Simulation summary

Pb₆SnS₇ (R-3, no. 148), ε_[11-20] = -3%, uniaxial / PBE / V/N: 26.9 Å3/atom
CdBiO₂Cl (Cmcm, no. 63) / LDA / V/N: 16.9 Å3/atom; vs experiment: CdBiO2Cl (P21/m): volume = 18.65 Å³/atom (293 K, diffraction)